{"compound": "Nb₂NaO₅", "space_group": "#65", "method": "PBEsol", "volume [Å³/atom]": 12.1}
{"compound": "SnTi₂Ba₃O₉", "space_group": "#123", "system": "under biaxial strain of +0.8% in the (100) plane", "method": "rigid-ion Morse (force field)", "volume [Å³/atom]": 13.3}
{"compound": "NaMgGaO3", "space_group": "C2/c", "method": "PBE", "volume [Å³/atom]": 12.5}
{"compound": "germanium", "space_group": "#206", "system": "at 2.5 GPa", "method": "PET-MAD-S 1.6 (machine-learned potential)", "volume [Å³/atom]": 20.4, "experimental value": "Ge (Fd-3m) at ambient pressure: volume 22.63 Å³/atom (diffraction)"}